{"compound": "CuAg3Zn2Si2S8", "space_group": "P1", "system": "+2% uniaxial strain along [010], other dimensions held", "method": "B1WC", "computed minimum direct band gap [eV]": 2.343}
{"compound": "WHfTe4", "space_group": "Cm", "method": "DFT (LDA)", "remark": "doubtful: it includes the strain energy of another functional's geometry", "E_f [eV/atom]": -0.27}
{"compound": "SrPdSn2", "space_group": "Cmcm", "method": "r2SCAN+SOC", "computed band-gap energy [eV]": 0.00}
{"compound": "TaW2C", "space_group": "Cmmm", "method": "DFT-PBEsol", "E_f [eV/atom]": -0.08}
{"compound": "C12H12Te4", "space_group": "C2/m", "system": "at 4.5 GPa", "method": "r2SCAN+D4", "volume [A^3/atom]": 11.0}
{"compound": "CZTS (Cu2ZnSnS4)", "space_group": "Pmn21", "system": "at 12 GPa", "method": "DFT-r2SCAN", "median energy of optical transitions [eV]": 5.478}
{"compound": "ordered Ba2SiN2BrI0.5Cl0.5", "space_group": "P1", "system": "on the lattice of Ba4C2N4Br2ICl", "method": "B3LYP", "computed minimum direct band gap [eV]": 4.040}
{"compound": "BaCaSnBiO6", "space_group": "F-43m", "system": "at 12 GPa", "method": "DFT-r2SCAN", "unit-cell edge length a [Å]": 8.231, "mass per unit volume [g/cm3]": 7.160, "⟨dNN⟩ [Å]": 2.193, "minimum first-shell coordination distance d_min of Ba [Å]": 2.911, "longest center-to-vertex distance in the Ba coordination polyhedron [Å]": 2.911, "volume strain εV [%]": -6.996}
{"compound": "Mo2Al3", "space_group": "I4/mmm", "system": "at 4.5 GPa", "method": "DFT-r2SCAN", "reflectance at 589 nm [%]": 54.16, "real part of the complex refractive index at 589 nm": 3.526, "extinction coefficient κ (λ = 589 nm)": 3.207, "real part of the complex refractive index at 193 nm": 2.242, "extinction coefficient κ (λ = 193 nm)": 2.768}
{"compound": "C4H9Cl2F3O3PTeSb", "space_group": "P21/c", "method": "r2SCAN+D3(BJ)", "conduction-band effective mass [m₀]": 1.34}
{"compound": "Au3Cu2", "space_group": "R-3m", "method": "SevenNet-l3i5 (machine-learned potential)", "frequency of the lowest Γ-point optical mode (negative values denote imaginary frequencies) [cm⁻¹]": 30.41}
{"compound": "Ag3LaGa2O6", "space_group": "C2/m", "system": "-2% uniaxial strain along [100]", "method": "DFT-HSE06", "unit-cell edge length a [Å]": 5.468, "unit-cell parameter b [Å]": 9.766, "cell parameter along the c axis [Å]": 6.499, "mass per unit volume [g/cm3]": 6.948, "⟨dNN⟩ [Å]": 2.060, "minimum first-shell coordination distance d_min of Ag [Å]": 2.077}
{"compound": "MnGeF4", "space_group": "R-3m", "method": "r2SCAN-L", "largest on-site spin moment [Bohr magnetons]": 4.640}
{"compound": "Ba3Hf2S7", "space_group": "I4/mmm", "system": "+2.4% shear strain between [110] and [001]", "method": "DFT-r2SCAN", "computed band-gap energy [eV]": 1.05}
{"compound": "MgAg2Zn", "space_group": "P4/mmm", "method": "DFT-HSE06", "DOS within ~0.2 eV of EF [states/eV per atom]": 0.248}
{"compound": "Rb3Cs3Cd6AsP5", "space_group": "P31m", "method": "DFT-HSE06", "conduction-band effective mass [m₀]": 0.09}
{"compound": "ordered GaTe0.25Se0.75", "space_group": "R3m", "method": "HSE06+D3", "energy relative to the Pm ordering [meV per atom]": -4.393}
{"compound": "L12 trinickel aluminide", "system": "-2% biaxial strain in the (001) plane", "method": "DFT-r2SCAN", "net magnetic moment μ [Bohr magnetons per atom]": 0.22, "experiment": "unstrained Ni3Al (Pm-3m): saturation moment per atom = 0.0563 μB (magnetization measurement)"}
{"compound": "IrGe", "space_group": "Pnma", "system": "at 6 GPa", "method": "DFT-r2SCAN", "volume [A^3/atom]": 15.2, "experiment": "IrGe (Pnma) at ambient pressure: volume = 15.37 Å³/atom (diffraction)"}
{"compound": "Hf2PtS2Se4", "space_group": "Cm", "system": "+2% uniaxial strain along [001]", "method": "LAK", "conduction-band effective mass [m₀]": 1.62}
{"compound": "Sr2Hf2ZrO8", "space_group": "C2/m", "system": "on the lattice of Ba2Hf2ZrO8", "method": "DFT-HSE06", "computed minimum direct band gap [eV]": 5.861}
{"compound": "cubic perovskite cesium manganese chloride", "system": "-3% biaxial strain in the (001) plane", "method": "PET-OMat-S (machine-learned potential)", "volume [A^3/atom]": 26.5, "experiment": "unstrained CsMnCl3 (R3m): volume = 28.11 Å³/atom (diffraction)"}
{"compound": "LaTi2B2", "space_group": "I4/mmm", "method": "OFR2", "volume [A^3/atom]": 16.8}
{"compound": "Mg3Pb4S3Se4", "space_group": "R3m", "system": "+3.38% shear strain between [11-20] and [0001]", "method": "DFT-r2SCAN", "computed band-gap energy [eV]": 0.51}